crystal & symmetry & system & theory & remark & result & observed \\
\hline
BaSrO$_{2}$ & R-3m & - & PBEsol+D3(BJ) & - & static dielectric constant 31.9 & - \\
C49 HfSi$_{2}$ & Cmcm & - & optB88-vdW & - & density of states within about 0.2 eV of the Fermi level 0.222 states/eV per atom & - \\
c-BN & - & - & AM05 & - & calculated smallest direct gap 8.823 eV & BN (hexagonal (h-BN), P63/mmc): smallest direct gap = 6.4 eV (film, 300 K, photocurrent spectroscopy) \\
CuIn$_{2}$O$_{4}$ & Fd-3m & - & rVV10 & - & volume 13.3 Å³ per atom & CuIn2O4 (I4/mmm): volume = 13.51 Å³/atom (diffraction) \\
TiTaNb$_{4}$N$_{6}$ & P3m1 & under +4.5% shear between [0001] and [1-100] & DFT (PBE) & - & density of states within about 0.4 eV of the Fermi level 0.288 states/eV per atom; energy relative to the unstrained cell 12.28 meV/atom; shear stress 8.053 GPa & - \\
W$_{2}$SSe$_{3}$ & P3m1 & (0001)-plane biaxial strain: -3.6%, cell clamped out of plane & GFN1-xTB (tight binding) & - & electron effective mass 0.42 electron masses & - \\
Se & C2/m & pressurized to 3 GPa & DFT (r2SCAN) & - & volume 21.8 Å³ per atom & Se (P21/c) at ambient pressure: volume = 29.81 Å³/atom (299 K, diffraction) \\
Na3VSb2Cl2 & Fmm2 & - & PET-OMat-S (machine-learned potential) & - & lowest optical phonon at the zone centre (negative if imaginary) -63.98 cm⁻¹ & - \\
PdNiGe$_{2}$ & P2$_{1}$/m & biaxial ε$_{∥}$ = +3%, (001) plane & DFT (LDA) & - & volume 14.5 Å³ per atom & - \\
CuSbOS & R3m & - & SevenNet-0 (machine-learned potential) & without LO-TO splitting & highest zone-center phonon 275 cm⁻¹ & - \\
CrGe9O20 & C2/m & - & PBE+U & - & volume 9.8 Å³ per atom & - \\
SiO$_{2}$ & Pccn & biaxial ε$_{∥}$ = +1.6%, (100) plane & Tersoff (force field) & - & volume 14.9 Å³ per atom & unstrained SiO2 (P3121): volume = 12.62 Å³/atom (diffraction) \\
AlWN2 & P-3m1 & - & DFT (PBEsol) & without LO-TO splitting & highest zone-center phonon 720 cm⁻¹ & - \\
LiPt$_{3}$ & Pm-3m & - & DFT (r2SCAN) & - & density of states within about 0.2 eV of the Fermi level 0.563 states/eV per atom; mean Fermi velocity 5.245 10⁵ m/s & - \\
Y$_{2}$ScAlO$_{6}$ & P4/mmm & - & DFT (PBE) & - & volume 11.6 Å³ per atom & - \\
NaAg$_{4}$P$_{2}$ & R-3m & - & PBE+D3(BJ) & - & density of states within about 0.2 eV of the Fermi level 0.278 states/eV per atom & - \\
Sn$_{2}$Si$_{4}$C$_{5}$Ge & P3m1 & - & PET-OMat-S (machine-learned potential) & - & formation energy 0.35 eV per atom & - \\
L10 AuAg & P4/mmm & +1% biaxial strain in the (100) plane & EAM (force field) & - & energy relative to the unstrained cell 1.929 meV/atom; mean in-plane stress, positive in tension 1.820 GPa & - \\
AgMnO2 & Cmcm & +3% biaxial strain in the (001) plane & DFT (PBEsol) & doubtful & density of states within about 0.2 eV of the Fermi level 0.142 states/eV per atom; spin polarisation near the Fermi level 92.52 %; energy relative to the unstrained cell 12.14 meV/atom & - \\
Sc$_{2}$O$_{3}$ & Pbcn & using the Y$_{2}$O$_{3}$ cell parameters & DFT (PBEsol) & - & hole mass (harmonic mean over directions) 1.323 m_e & - \\
Hf$_{2}$SnSiO$_{8}$ & I-4m2 & - & SevenNet-l3i5 (machine-learned potential) & - & elastic constant C44 46.79 GPa; Poisson's ratio (Hill average) 0.345; longitudinal speed of sound in a polycrystal 6.314 km/s; transverse speed of sound in a polycrystal 3.075 km/s; elastic Debye temperature 446.8 K & - \\
HfZr$_{2}$N$_{3}$ & P-3m1 & ε_[11-20] = +2.4%, uniaxial & PET-OMAD-S (machine-learned potential) & - & energy relative to the unstrained cell 6.042 meV/atom; uniaxial stress, positive in tension 6.891 GPa & - \\
RuPt & R-3m & biaxial ε$_{∥}$ = +1%, (0001) plane & DFT (PBEsol) & without LO-TO splitting & highest zone-center phonon 217 cm⁻¹ & - \\
SnPtS$_{4}$ & P2/m & - & optB86b-vdW & - & electron effective mass 0.53 electron masses & - \\